Simulation summary

monoclinic Cu7InO4 in C2/m, biaxially strained by +0.75% in the (001) plane
functional: PBEsol
longest distance from Cu to its first shell of neighbours: 1.845 Å
strain normal to the (001) plane: -1.216 %

SnGe in F-43m
functional: r2SCAN
remark: doubtful: it includes the strain energy of another functional's geometry
energy relative to the I-4m2 structure: -237.6 meV/atom

orthorhombic CrMoO6 in Amm2, biaxially strained by -0.75% in the (001) plane
functional: r2SCAN
volume: 14.1 Å³/atom

rhombohedral AlCu2Ag2 in R3m, biaxially strained by -1.6% in the (0001) plane
functional: EAM (force field)
volume: 14.9 Å³/atom

cubic PtSi in Pm-3m, pressure: 1.5 GPa
functional: PBEsol
volume: 14.1 Å³/atom
experiment: PtSi (Pnma) at ambient pressure: volume = 14.95 Å³/atom (diffraction)

monoclinic NiPS3 in C2/m, biaxially strained by -0.75% in the (001) plane
functional: r2SCAN+rVV10
magnetic moment: 0.00 μB/atom

rhombohedral Pd3Cr in R-3m
functional: PBE
remark: not the ground state; doubtful
magnetic moment: 0.31 μB/atom

Ba2SnTiO6 in Amm2, +1.5% uniaxial strain along [001]
functional: r2SCAN
energy relative to the unstrained cell: 1.885 meV/atom
uniaxial stress, positive in tension: 2.927 GPa

HfZrO4 in P-4m2, +0.75% biaxial strain in the (001) plane
functional: PET-OMat-S (machine-learned potential)
remark: without LO-TO splitting
highest zone-center phonon: 623 cm-1

Tl2VCS in P-6m2, no spin
functional: PW91
density of states within about 0.4 eV of the Fermi level: 0.645 states/eV per atom
energy relative to the ferromagnetic start: 78.05 meV per V atom

monoclinic Mn2CoFeB4 in Pm
functional: LDA
magnetic moment: 0.57 μB/atom

monoclinic AlIn3P2As2 in Cm, biaxially strained by +4.5% in the (100) plane
functional: GLLB-SC
theoretical band gap: 0.81 eV

trigonal GeSSe in P3m1
functional: PBE+D3(BJ)
formation energy: -0.26 eV/atom

monoclinic SnGeSi2O8 in P2/m, biaxially strained by +1.2% in the (001) plane
functional: PBE
lattice constant a: 4.493 Å
lattice constant b: 2.927 Å
lattice constant c: 8.820 Å
density: 5.377 g/cm³
mean distance to the nearest neighbour: 1.850 Å
shortest distance from Ge to its first shell of neighbours: 1.919 Å

monoclinic ScLaSi2O7 in C2
functional: r2SCAN
electron effective mass: 2.08 m_e

rhombohedral OsVNa2O6 in R-3
functional: CHGNet 0.3.0 (machine-learned potential)
remark: without LO-TO splitting
highest zone-center phonon: 699 cm-1